DFT results

We ran r2SCAN+D3(BJ) on Sn5S2Se4Te4 (P3m1) and found that its density is 5.879 g/cm³, its mean distance to the nearest neighbour is 2.768 Å, its lattice constant a is 3.904 Å, its lattice constant c is 31.76 Å and its mean distance from the Sn site to its 6 nearest neighbours is 2.785 Å.
When SrLiP (P63/mmc, #194) is calculated with PBEsol, the bulk modulus is 48 GPa.
When MgCeNi2P2 (P-3m1, #164) is calculated with PET-OMat-S (machine-learned potential), the volume is 15.6 Å³/atom.
We ran PBEsol+D3 on Ga5Al3N8 (R3m) (remark: doubtful: it includes the strain energy of another functional's geometry) and found that its formation energy is -1.13 eV/atom.
We ran PBEsol on MgLaNi4 (F-43m) (-3% biaxial strain in the (001) plane) and found that its density of states within about 0.2 eV of the Fermi level is 0.959 states/eV per atom, its energy relative to the unstrained cell is 14.09 meV/atom and its mean in-plane stress, positive in tension is -5.302 GPa.
When Y3MoO6 (R-3, #148) (under biaxial strain of +1% in the (10-10) plane) is calculated with PBEsol (remark: doubtful: a missing or small moment may come from starting with too little spin, or none), the density of states within about 0.4 eV of the Fermi level is 0.600 states/eV per atom, the energy relative to the unstrained cell is 1.617 meV/atom and the mean in-plane stress, positive in tension is 2.236 GPa.
We ran r2SCAN on Zr6MnSn2 (P-62m, #189) (at 4 GPa) and found that its lattice constant a is 7.918 Å, its lattice constant c is 3.446 Å, its density is 7.454 g/cm³, its mean distance to the nearest neighbour is 2.807 Å, its shortest distance from Zr to its first shell of neighbours is 2.580 Å and its longest distance from Zr to its first shell of neighbours is 3.446 Å.
We ran PBEsol on C40 chromium disilicide (P6222, #180) and found that its volume is 11.7 Å³/atom. Measurements on it find a volume of 12.02 Å³/atom (diffraction).
When Ag2GaO4 (I41/a) is calculated with PBEsol (remark: doubtful: the average over energy may be far from the value at the Fermi level itself, and can even change the other way), the density of states within about 0.4 eV of the Fermi level is 0.496 states/eV per atom.
We ran PBEsol on ScCoC (P42/mmc) (no spin) and found that its calculated band gap is 0.00 eV.
We ran PBEsol on layered perovskite Sr2MoO4 and found that its volume is 13.7 Å³/atom.
We ran MACE-MPA-0 (machine-learned potential) on In2PbFeCl6 (R-3, #148) (uniaxial [11-20] strain of -1.6%) and found that its volume is 29.3 Å³/atom.
When Sc4AlC2Pb (P-6m2, #187) is calculated with PBEsol (remark: without LO-TO splitting), the highest zone-center phonon is 557 cm-1.
We ran AM05+SOC on β-nickel monoaluminide and found that its density of states within about 0.2 eV of the Fermi level is 0.415 states/eV per atom, its mean Fermi velocity is 7.309 10⁵ m/s, its shear modulus (Hill average) is 81.53 GPa, its Young's modulus (Hill average) is 211.3 GPa, its elastic constant C11 is 225.3 GPa and its elastic constant C12 is 146.1 GPa. Experiment gives it a shear modulus of 70 GPa (single crystal, aggregate average of measured single-crystal constants), a Young's modulus of 188 GPa (polycrystal, 298 K), a C11 of 204.6 GPa (single crystal) and a C12 of 135.4 GPa (single crystal).
When Heusler MnCo2Sb is calculated with OFR2, the volume is 13.1 Å³/atom.
We ran r2SCAN+D3(BJ) on GeH3BCl5NSi (P21/m) (at 2 GPa) and found that its calculated smallest direct gap is 5.388 eV.